First-principles data

[WC] C3NbTiW in Cm: density of states within about 0.2 eV of the Fermi level = 0.646 states/eV per atom
[LDA] Hf3Si2 in P4/mbm: density of states within about 0.2 eV of the Fermi level = 0.731 states/eV per atom
[LAK] CaIr2Zr2 in I4/mmm, +1.5% (001) biaxial strain: density of states within about 0.2 eV of the Fermi level = 0.735 states/eV per atom, energy relative to the unstrained cell = 4.825 meV/atom, mean in-plane stress, positive in tension = 2.166 GPa
[HSE06] WNi2 in P6/mmm: density of states within about 0.2 eV of the Fermi level = 0.505 states/eV per atom, mean Fermi velocity = 6.533 10⁵ m/s, shear modulus (Hill average) = 102.4 GPa, Young's modulus (Hill average) = 273.8 GPa, elastic constant C11 = 450.6 GPa, elastic constant C12 = 232.1 GPa
[HSE06] C6SiSn3 in R3m: density of states within about 0.2 eV of the Fermi level = 0.074 states/eV per atom
[HSE06] PW in P6_3/mmc, initial structure: wurtzite: density of states within about 0.2 eV of the Fermi level = 0.676 states/eV per atom, mean Fermi velocity = 4.780 10⁵ m/s
[N12] Cu3In2Sc2 in R-3m: density of states within about 0.2 eV of the Fermi level = 0.652 states/eV per atom
[mBEEF] AgCdY2 in P4/mmm, -2.4% (001) biaxial strain: density of states within about 0.2 eV of the Fermi level = 0.681 states/eV per atom, mean Fermi velocity = 4.154 10⁵ m/s, energy relative to the unstrained cell = 6.819 meV/atom, mean in-plane stress, positive in tension = -1.739 GPa
[r²SCAN] Y6Al2C in Fm-3m: density of states within about 0.2 eV of the Fermi level = 0.671 states/eV per atom
[r²SCAN+rVV10] Ti3MoCu2 in P4/mmm: density of states within about 0.2 eV of the Fermi level = 1.135 states/eV per atom
[PBEsol] Ge2NbTiY2 in P-4m2, in the unit cell of Sc2TiNbGe2 (remark: doubtful: two programs disagree under PBEsol): density of states within about 0.2 eV of the Fermi level = 0.842 states/eV per atom
[r²SCAN-L] Mg2Sn2Sr in I4/mmm, +2.4% strain applied along the [110] axis: density of states within about 0.2 eV of the Fermi level = 0.290 states/eV per atom, energy relative to the unstrained cell = 1.918 meV/atom, uniaxial stress, positive in tension = 0.999 GPa
[WC] LaMnSi in P4/nmm: density of states within about 0.2 eV of the Fermi level = 0.757 states/eV per atom, spin polarisation near the Fermi level = -68.63 %, largest spin moment on one atom = 1.824 μB; vs observed: ordered moment = 3.27 μB (powder, for Mn, 1.4 K, neutron diffraction)
[PBEsol] HfMo2Si6 in C222 (remark: doubtful: the average over energy may be far from the value at the Fermi level itself, and can even change the other way): density of states within about 0.2 eV of the Fermi level = 0.287 states/eV per atom
[r²SCAN] rock-salt ZrN in Fm-3m: density of states within about 0.2 eV of the Fermi level = 0.326 states/eV per atom, mean Fermi velocity = 10.40 10⁵ m/s, Drude plasma energy (mean over directions) = 8.888 eV, resistivity times mean free path, ρλ (mean over directions) = 6.732 10⁻¹⁶ Ω m²; vs observed: ZrN (Fm-3m): plasma energy = 7.35 eV (film, 295 K, Drude-Lorentz fit to published optical spectra)
[BEEF-vdW] AgNiSrZn in R3m, in the unit cell of SrIrNiZn: density of states within about 0.2 eV of the Fermi level = 0.433 states/eV per atom, mean Fermi velocity = 5.008 10⁵ m/s
[LDA] AgCu2Ga in P-6m2: density of states within about 0.2 eV of the Fermi level = 0.217 states/eV per atom, mean Fermi velocity = 9.710 10⁵ m/s
[PBEsol+SOC] CrMo2O6V in R3: density of states within about 0.2 eV of the Fermi level = 0.467 states/eV per atom
[MS-B86bl] SrYSi in P4/nmm, on the lattice of SrYGa: density of states within about 0.2 eV of the Fermi level = 0.866 states/eV per atom
[PBEsol] Ga2AlPSb2 in P3m1, -2% biaxial strain in the (10-10) plane: density of states within about 0.2 eV of the Fermi level = 0.042 states/eV per atom, energy relative to the unstrained cell = 7.882 meV/atom, mean in-plane stress, positive in tension = -2.517 GPa
[PBEsol] α-Sn, -1% strain applied along the [110] axis: density of states within about 0.2 eV of the Fermi level = 0.070 states/eV per atom, energy relative to the unstrained cell = 0.621 meV/atom, uniaxial stress, positive in tension = -0.495 GPa
[HSE06] CrB-type BNi: density of states within about 0.2 eV of the Fermi level = 0.190 states/eV per atom, mean Fermi velocity = 6.809 10⁵ m/s
[BEEF-vdW] Ta2Nb2CN in Imm2: density of states within about 0.2 eV of the Fermi level = 0.785 states/eV per atom
[PBEsol] CuV in P4/mmm (remark: doubtful): density of states within about 0.2 eV of the Fermi level = 1.102 states/eV per atom